Computed values

Al5P4Sb (Cm) was studied in PET-OMat-S (machine-learned potential), where its VRH shear modulus G equals 40.77 GPa, its Young's modulus (Voigt–Reuss–Hill average) equals 103.1 GPa, its ν_VRH equals 0.265, its empirically estimated Vickers hardness equals 6.156 GPa, its polycrystalline longitudinal sound velocity equals 6.728 km s⁻¹ and its polycrystalline transverse sound velocity equals 3.804 km s⁻¹.
The (010) surface of TaNb2Mo3 (Amm2) (4.8 Å film) was studied in hybrid DFT (HSE06), where its calculated electronic band gap equals 0.00 eV.
Within DFT (r2SCAN), the Mg-Hf-Ir compound MgHfIr₂ (P4/mmm, tetragonal) is found to have a volume per atom of 16.1 Å^3/atom.
the indium aluminum antimonide In₂AlSb₃ (Cmc2₁, orthorhombic) was studied in hybrid DFT (HSE06), where its calculated electronic band gap equals 0.00 eV.
Within MS-PBEl, the zirconium titanium platinum sulfide Zr₂TiPtS₈ (P2/m, monoclinic) is found to have an optical transition energy (median) of 3.301 eV.
As substituting for Se (4-fold site) in Sn2HgSe3 (C2/c) (1 in 12) was studied in hybrid DFT (HSE06) (remark: doubtful: it includes the strain energy of another functional's geometry), where its energy of substitution equals 1.08 eV.
Within DFT (r2SCAN), the (1 0 0) surface of Fe-Ni-Al compound FeNi₄Al (C2/m, monoclinic) (11.4 Å slab) is found to have an electron work function of 4.37 eV.
Within r2SCAN+rVV10, the (1 1 0) surface of cobalt chromium oxide CoCrO₄ (Cmcm, orthorhombic) (8.9 Å slab) is found to have a largest atomic spin magnetic moment of 2.682 μB.
Within optB86b-vdW+U+SOC, Ba2UCoO6 (Fm-3m) is found to have a largest atomic spin magnetic moment of 2.365 μB and a largest orbital moment magnitude on any atom of 0.276 μB.
Within DFT (r2SCAN), a neutral Se vacancy in K2Sc2Bi2Se (I4/mmm) (35-atom cell) is found to have an average outward displacement of the defect's nearest neighbors of -0.116 angstrom and a maximum change in position of a host atom of 0.116 angstrom.
Within DFT (PBEsol), the (1 1 0) surface of Fe-Co-Pt-Ni compound Fe₂CoPt₂Ni (P4mm, tetragonal) (7.5 Å slab) is found to have an electronic DOS in a window of about ±0.2 eV centered on the Fermi energy of 1.075 states/eV per atom and a largest atomic spin magnetic moment of 3.113 μB.
the iron aluminum oxide FeAlO₄ (I4₁md, tetragonal) was studied in DFT (PBEsol) (remark: not the ground state), where its c44 equals 137.0 GPa, its largest atomic spin magnetic moment equals 1.999 μB, its ν_VRH equals 0.291, its polycrystalline longitudinal sound velocity equals 9.014 km s⁻¹, its polycrystalline transverse sound velocity equals 4.891 km s⁻¹ and its Debye characteristic temperature from elastic data equals 783.5 K.
Se on the Te site (SeTe) (6-fold site) in niobium telluride Nb₃Te₄ (P6₃/m, hexagonal) (1 out of 16) was studied in optB88-vdW (remark: doubtful: it includes the strain energy of another functional's geometry), where its energy of substitution equals -0.64 eV.
Rh on the Zn site (RhZn) in chalcopyrite ZnSnP₂ (1 out of 10) was studied in hybrid DFT (HSE06), where its calculated widest band gap in the vicinity of the Fermi level equals 0.494 eV and its calculated gap between the highest occupied and lowest unoccupied levels equals 0.000 eV. Experiment gives undoped ZnSnP2 (I-42d) a band gap of 1.45 eV (298 K).
Within PBEsol+DMFT, the (0 0 1) surface of Ti-Co-Cu compound Ti₅Co₆Cu (Immm, orthorhombic) (6.0 Å slab) is found to have a highest long-lived on-site d-electron moment in the paramagnetic (PM) phase of 0.194 μB, a maximum equal-time d-shell moment of 1.647 μB and a m*/m_band of 1.341.
Within DFT (r2SCAN), the Co-Ni-Pt compound CoNiPt₂ (P1̄, triclinic) is found to have a ΔHf of -0.11 eV/atom.
The (1 1 0) surface of Ag-Zn-Ga compound Ag₈Zn₂Ga (C2/m, monoclinic) (7.8 Å slab) was studied in SOGGA, where its electronic DOS in a window of about ±0.2 eV centered on the Fermi energy equals 0.294 states/eV per atom.
Bi on the Sb site (BiSb) in Y₄SiSb₂ (I4̄2d, tetragonal) (1 out of 8) was studied in r2SCAN+rVV10, where its energy of substitution equals 0.61 eV.
The (0 0 1) surface of Sc-Pt-Ag compound ScPtAg (P4/nmm, tetragonal) (8.7 Å slab) was studied in rev-vdW-DF2, where its electronic DOS in a window of about ±0.2 eV centered on the Fermi energy equals 0.657 states/eV per atom.
Within HSEsol, LaSeO₃F (P1̄, triclinic) is found to have a calculated electronic band gap of 5.65 eV.
Fe on the Co site (FeCo) in Nb-Co-Al compound NbCoAl₅ (P4/mmm, tetragonal) (1 out of 4) was studied in DFT (LDA) (remark: doubtful: it includes the strain energy of another functional's geometry), where its energy of substitution equals 0.36 eV.
Within PBEsol+D3, the (101̄0) surface of wurtzite LiBr (14.3 Å slab) is found to have an ionisation energy of 7.00 eV.
Within PET-OMat-S (machine-learned potential), Au3Zn2Cu6 (C2/m) is found to have a VRH shear modulus G of 29.54 GPa, a Young's modulus (Voigt–Reuss–Hill average) of 82.32 GPa, a Γ-point frequency of the computational cell's topmost phonon branch of 192.6 cm⁻¹, a mixing energy relative to Au₃Cu₈ and Au₃Zn₈ in the C2/m structure of -31.13 meV per atom, a ν_VRH of 0.393 and a polycrystalline longitudinal sound velocity of 3.755 km s⁻¹.
Cu₈GaSiGe (Imm2, orthorhombic) was studied in hybrid DFT (HSE06), where its electronic DOS in a window of about ±0.4 eV centered on the Fermi energy equals 0.222 states/eV per atom and its mixing energy relative to Cu₈GaGe₂ and Cu₈GaSi₂ in the Immm structure equals 0.267 meV per atom.
Within HSEsol, the (1 1 0) surface of Ti-Ta compound Ti₈Ta (I4/mmm, tetragonal) (12.2 Å slab) is found to have an electron work function of 3.94 eV.
Within HSE12s, the (1 1 1) surface of sodium palladium hydride Na₂PdH₆ (Fm3̄m, cubic) (12.5 Å slab) is found to have an electron affinity χ of 2.25 eV.
Within HSEsol, Zr4Se3S (I4mm) (remark: doubtful: it includes the strain energy of another functional's geometry) is found to have a mixing energy relative to ZrS and ZrSe in the P4/nmm structure of 11.61 meV per atom.
The (001) surface of MnCoGe (Pnma) (14.0 Å film) was studied in DFT (PBEsol), where its net spin moment equals 1.24 Bohr magnetons per atom.
Within DFT (LDA), the Mg-Zr-Al compound Mg₁₄ZrAl (Amm2, orthorhombic) is found to have an electronic DOS in a window of about ±0.4 eV centered on the Fermi energy of 0.497 states/eV per atom.
Within rev-vdW-DF2, Ti6ZnBi (Pm-3) is found to have an electronic DOS in a window of about ±0.4 eV centered on the Fermi energy of 1.416 states/eV per atom.
Within hybrid DFT (HSE06), the scandium niobium oxide ScNbO₄ (C2/c, monoclinic) is found to have a calculated electronic band gap of 4.99 eV. As measured, ScNbO4 (monoclinic wolframite-type, P2/c) has a band gap of 4.8 eV (powder, UV-vis diffuse reflectance).
The (0 0 1) surface of CrAsTe (P2₁3, cubic) (6.3 Å slab) was studied in HISS, where its largest atomic spin magnetic moment equals 3.392 μB.